{"formula": "SnSiO4", "sg": "Cmmm", "xc": "HSE06", "calculated E_g [eV]": 3.63}
{"formula": "ThAgPO", "sg": "#129", "case": "(100) surface plane, d_slab = 9.9 Å", "xc": "r2SCAN", "CBM depth below vacuum [eV]": 3.09}
{"formula": "Pb2ZrTiO6", "sg": "P4mm", "case": "neutral Pb vacancy (site 2 of 2), 30-atom cell, from the pure elements", "xc": "MACE-MPA-0 (machine-learned potential)", "energy of formation [eV]": 3.60}
{"formula": "W2SSe3", "sg": "#31", "case": "nanosheet, 3L", "xc": "PBE", "remark": "doubtful", "ionisation energy [eV]": 5.29}
{"formula": "CoCuAl", "sg": "#107", "xc": "PBE", "average volume per atom [Å³ per atom]": 12.0}
{"formula": "1T-SnSe2", "sg": "#164", "case": "nanosheet, 1L", "xc": "LDA", "energy of cleavage [J/m2]": 0.22}
{"formula": "BiSbBr6", "sg": "#5", "xc": "PBE+D3(BJ)", "directionally averaged hole effective mass (harmonic mean) [m_e]": 2.070, "Hill shear modulus [GPa]": 5.64, "polycrystalline Young's modulus (Hill) [GPa]": 14.48, "ω_max(Γ) of the simulation cell [1/cm]": 179.7, "alloy formation enthalpy from the C2/m parent compounds BiBr3 and SbBr3 [meV atom⁻¹]": 0.188}
{"formula": "SnGe7Se8", "sg": "#8", "case": "Bi dopant on a Se site (site 6 of 6), 1 out of 16", "xc": "rVV10", "energy of substitution [eV]": 1.76}
{"formula": "cubic MoO3", "case": "vanadium dopant on a Mo site, 1 out of 8", "xc": "PBEsol", "net μ_spin per cell [Bohr magnetons]": 0.103, "highest spin moment of any atom [Bohr magnetons]": 0.010}
{"formula": "SnO2", "sg": "#154", "case": "(0001) surface plane, d_slab = 6.4 Å", "xc": "PBEsol", "ionisation energy [eV]": 8.05, "experiment": "SnO2 (rutile, P42/mnm): ionisation energy = 8.5 eV"}
{"formula": "elpasolite Rb2KGaF6", "case": "Tl dopant on a K site, 1 out of 4", "xc": "PBE", "energy of substitution [eV]": 2.39}
{"formula": "In6P4SbAs", "sg": "#21", "case": "neutral In vacancy (next to 4 P), supercell size: 24 atoms, reference: pure elements", "xc": "MACE-MPA-0+D3(BJ) (machine-learned potential)", "energy of formation [eV]": 3.03}
{"formula": "SnOS", "sg": "#198", "case": "(001) surface plane, d_slab = 11.5 Å", "xc": "HSEsol", "CBM depth below vacuum [eV]": 5.06}
{"formula": "β-GaS", "sg": "#194", "case": "nanosheet, 2L", "xc": "PBE+D3(BJ)", "electron band mass [m_e]": 0.52}
{"formula": "GeSb2SeTe3", "sg": "#160", "xc": "r2SCAN", "remark": "doubtful: the gap is so narrow that the bands may be crossed or inverted", "calculated direct gap E_g,dir [eV]": 0.165}
{"formula": "Hf2SnSiO8", "sg": "#119", "case": "Y dopant on a Hf site (4-fold site), 1 out of 4", "xc": "MACE-MPA-0 (machine-learned potential)", "energy of substitution [eV]": 2.14}